Task: estimate the GGA-PBEsol result for FeLi2Br5 (space group Cm, #8).
Answer: theoretical band gap 0.23 eV

Task: estimate the HSE06+D3(BJ) result for gray As (under 2 GPa).
Answer: theoretical band gap 0.00 eV
In the lab, As (grey amorphous) at ambient pressure shows a band gap of 1.2 eV (300 K).

Q: What does HSE give for InAu2Fe (space group Pmmm, #47)?
A: The theoretical band gap is 0.00 eV.

Task: estimate the GGA-PBEsol result for Sb2AsTe (space group C2/m, #12) (ordering with P2/m symmetry, 50% of pairs unlike).
Answer: theoretical band gap 0.00 eV

Task: estimate the evGW0@PBEsol result for RhTeCl (space group C2/m, #12).
Answer: theoretical band gap 1.22 eV
In the lab, RhTeCl (C2/m) shows a band gap of 0.7 eV (295 K, transmission EELS excitation onset).

Task: estimate the HSE result for Au3Mg2Ba (space group P4/mmm, #123).
Answer: theoretical band gap 0.00 eV

Task: estimate the GW (G0W0@r2SCAN) result for Pb4CdS2Se3 (space group R3m) (at 2 GPa).
Answer: theoretical band gap 0.75 eV

Q: What does HSE give for Pb3AsClBr2 (space group P4/mmm, #123)?
A: The theoretical band gap is 0.00 eV.

Q: What does MVS give for NaBeAs (space group P63/mmc) (-2% biaxial strain in the (10-10) plane)?
A: The theoretical band gap is 1.81 eV.

Task: estimate the DFT-LDA result for Cu2MgSiS2TeSe (space group Cc, #9).
Answer: theoretical band gap 0.00 eV

Task: estimate the r²SCAN result for Cs3TaSe4 (space group I-42m).
Answer: theoretical band gap 2.60 eV

Task: estimate the HSE result for SnLaSr2O (space group P4/mmm, #123).
Answer: theoretical band gap 0.00 eV

Q: What does HSE give for Pt6TiY (space group P4/mmm, #123) (+1.12% [110]/[001] shear strain)?
A: The theoretical band gap is 0.00 eV.

Task: estimate the HSEsol result for Al2CuRu (space group P4/mmm, #123).
Answer: theoretical band gap 0.00 eV

Task: estimate the HSE result for Zr8Ir5RhNi2 (space group Cm).
Answer: theoretical band gap 0.00 eV

Task: estimate the v2-sregTM result for In5La4Se13 (space group Pbam, #55).
Answer: theoretical band gap 0.00 eV